Computed values

1. delta-titanium dihydride, at 1.5 GPa: rev-vdW-DF2 cell volume per atom 7.1 Å³ per atom; vs observed: TiH2 (Fm-3m) at ambient pressure: volume = 7.25 Å³/atom (diffraction)
2. HfNbSn2S8 in Cm, +1% biaxial strain in the (100) plane: PBE+D3(BJ) cell volume per atom 22.0 Å³ per atom
3. ordered InAs0.75P0.25 in P-43m: SCAN cell volume per atom 27.5 Å³ per atom
4. Sn2GeSiO8 in Pmmm, +2% biaxial strain in the (100) plane: rigid-ion Morse (force field) cell volume per atom 10.7 Å³ per atom